Simulation summary

crystal  space group  case  method  remark  calculated band gap [eV]  experiment
IrPtAg2Al4  P4mm  +3% uniaxial strain along [100]  LDA  -  0.0  -
C7H4F2Se  P21/m  at 1 GPa  mBJ  -  1.5  -
Ba3SiS  Imma  -  PBEsol  -  0.3  -
C14H26NiO6  P-1  -  PBEsol+SOC  -  1.3  -
cerium oxytelluride (Ce2O2Te)  I4/mmm  -  HSE06  doubtful  1.9  band gap = 2.1 eV (powder, diffuse reflectance)
WHfTe4  Cm  -  HSE06  -  0.0  -
Ag2CuPS4  I-42m  -  vdW-DF-cx  -  0.8  -
TlGaSeTe  R3m  -  HSE12  -  0.3  -